Cd2Sn2AsSb3 [C2], +1.5% uniaxial strain along [100]
functional: B3LYP+SOC
V/N: 35.3 Å³ per atom

MgCdZn2Te3Se [Cm]
functional: r²SCAN
electron band mass: 0.14 m0

BBaS3 [P1, #1]
functional: SevenNet-0 (machine-learned potential)
incompressibility: 20 GPa

O2RbSc [P4/nmm, #129]
functional: GGA-PBEsol
remark: without LO-TO splitting
highest-frequency Γ mode without LO–TO splitting: 763 1/cm

Hf2C [P-31m]
functional: GGA-PBEsol
remark: without LO-TO splitting
highest-frequency Γ mode without LO–TO splitting: 577 1/cm

CsNaSe [P42/mmc]
functional: mBEEF
calculated minimum direct band gap: 1.816 eV

TeZn [R3m, #160]
functional: GGA-PBEsol
remark: doubtful
static k value: 11.2
experiment: TeZn (F-43m): static permittivity 10.1

SSe2Sn5Te2 [I4mm, #107], in the Pb5SSe2Te2 lattice
functional: HSE
calculated minimum direct band gap: 0.602 eV